DFT results

We ran PET-OMAD-S+D3(BJ) (machine-learned potential) on ordered MgS₀.₄Se₀.₄Te₀.₂ in I4̄m2 and found that its Hill shear modulus is 13.04 GPa, its VRH-averaged elastic modulus E is 35.99 GPa, its C11 is 74.00 GPa, its C12 is 35.44 GPa, its C13 is 45.76 GPa and its C33 is 52.92 GPa.
We ran MACE-MPA-0 (machine-learned potential) on NiPt₂CoSi₄ in Pm and found that its Hill shear modulus is 80.77 GPa, its VRH-averaged elastic modulus E is 211.4 GPa, its VRH Poisson's ratio is 0.309, its longitudinal wave speed cL in a polycrystal is 5.545 km s⁻¹, its transverse wave speed cT in a polycrystalline solid is 2.916 km s⁻¹ and its elastic-constant Debye temperature TD is 407.2 K.
When ScYAl4N6 in Cm is calculated with PET-OMat-S (machine-learned potential), the Hill shear modulus is 83.10 GPa and the VRH-averaged elastic modulus E is 213.8 GPa.
We ran PET-OMAD-S (machine-learned potential) on zinc-blende GaN in F-43m and found that its Hill shear modulus is 100.1 GPa, its VRH-averaged elastic modulus E is 253.3 GPa, its E − EWZ is 4.75 meV atom⁻¹, its VRH Poisson's ratio is 0.265, its theoretical Vickers hardness (Hv, empirical model) is 15.12 GPa and its longitudinal wave speed cL in a polycrystal is 7.159 km s⁻¹. Experimentally, GaN (F-43m) has a Knoop hardness of 1830 kgf/mm², or 17.95 GPa (zincblende). Experimentally, GaN (F-43m) has a Young's modulus of 293 GPa (film, Berkovich nanoindentation). Experimentally, GaN (P63mc) has a shear modulus of 118 GPa and a Poisson's ratio of 0.18 (single crystal, 298 K). Experimentally, GaN (wurtzite, P63mc) has a longitudinal speed of sound of 8 km/s.
When MoSnS₄ in Imma is calculated with MACE-MPA-0 (machine-learned potential), the Hill shear modulus is 21.87 GPa and the VRH-averaged elastic modulus E is 54.13 GPa.
When Au₃Co₂ in R3̄m is calculated with EAM (force field), the Hill shear modulus is 43.94 GPa, the VRH-averaged elastic modulus E is 121.7 GPa, the C11 is 250.8 GPa, the C12 is 148.8 GPa, the C13 is 133.2 GPa and the C33 is 254.2 GPa.
When PtAl7 in R-3m is calculated with PET-OMat-S (machine-learned potential), the Hill shear modulus is 21.72 GPa, the VRH-averaged elastic modulus E is 60.00 GPa, the C11 is 103.9 GPa, the C12 is 65.83 GPa, the C13 is 73.23 GPa and the C33 is 136.7 GPa.
We ran PET-OMAD-S (machine-learned potential) on Zr₄CP₄ in I4/mmm and found that its Hill shear modulus is 16.95 GPa, its VRH-averaged elastic modulus E is 47.83 GPa, its C11 is 167.7 GPa, its C12 is 77.66 GPa, its C13 is 61.49 GPa and its C33 is 103.2 GPa.
We ran MACE-MPA-0 (machine-learned potential) on SnAgNa₂ in P6₃/mmc and found that its Hill shear modulus is 11.86 GPa, its VRH-averaged elastic modulus E is 31.27 GPa, its C11 is 49.50 GPa, its C12 is 30.16 GPa, its C13 is 14.92 GPa and its C33 is 42.96 GPa.
We ran PET-OMat-S (machine-learned potential) on Na₃As in P6₃/mmc and found that its Hill shear modulus is 12.40 GPa, its VRH-averaged elastic modulus E is 31.05 GPa, its C11 is 41.92 GPa, its C12 is 16.11 GPa, its C13 is 5.64 GPa and its C33 is 48.94 GPa.
We ran PET-OMat-S (machine-learned potential) on ordered YSc₀.₅Ga₀.₅N₂ in R3̄m and found that its Hill shear modulus is 62.57 GPa, its VRH-averaged elastic modulus E is 167.0 GPa, its C11 is 301.3 GPa, its C12 is 125.1 GPa, its C13 is 81.47 GPa and its C33 is 334.6 GPa.
We ran GGA-PBE on NaAgCl2 in R-3m and found that its Hill shear modulus is 7.19 GPa, its VRH-averaged elastic modulus E is 20.03 GPa, its C11 is 44.44 GPa, its C12 is 26.86 GPa and its C13 is 24.47 GPa.
We ran PET-OMAD-S (machine-learned potential) on wurtzite HgTe in P63mc (on the lattice of CdTe) and found that its Hill shear modulus is 10.36 GPa, its VRH-averaged elastic modulus E is 28.68 GPa, its C11 is 55.85 GPa, its C12 is 38.97 GPa, its C13 is 28.69 GPa and its C33 is 67.25 GPa. As measured, unstrained HgTe (F-43m) has a shear modulus of 14.7 GPa and a Young's modulus of 39.4 GPa (290 K, Hill average from single-crystal stiffnesses).
We ran rev-vdW-DF2 on cubic diamond (C) and found that its Hill shear modulus is 516.9 GPa, its VRH-averaged elastic modulus E is 1110 GPa, its C11 is 1048 GPa, its C12 is 127.9 GPa and its C44 is 558.6 GPa. In experiments on it, the shear modulus is 536 GPa (diamond, Voigt average of single-crystal constants), the Young's modulus is 1200 GPa (diamond, natural diamond), the C11 is 1076.4 GPa (cubic, 298 K), the C12 is 124 GPa (single crystal, 300 K) and the C44 is 578 GPa (diamond, single crystal, 298 K, adiabatic).
When InBNSb in P3m1 is calculated with PET-OMat-S (machine-learned potential), the Hill shear modulus is 40.30 GPa, the VRH-averaged elastic modulus E is 103.7 GPa, the C11 is 155.8 GPa, the C12 is 58.40 GPa, the C13 is 28.77 GPa and the C33 is 183.1 GPa.
We ran SevenNet-0 (machine-learned potential) on Cu in Fm-3m and found that its Hill shear modulus is 37.86 GPa, its VRH-averaged elastic modulus E is 104.4 GPa, its C11 is 175.8 GPa, its C12 is 126.6 GPa and its C44 is 50.50 GPa. Experiment gives Cu (Fm-3m) a shear modulus of 48.3 GPa (293 K, 99.9% purity), a Young's modulus of 120 GPa (293 K, soft), a C11 of 170 GPa (fcc, single crystal, 298 K), a C12 of 121.4 GPa (cubic, single crystal, 298 K) and a C44 of 75.8 GPa (fcc).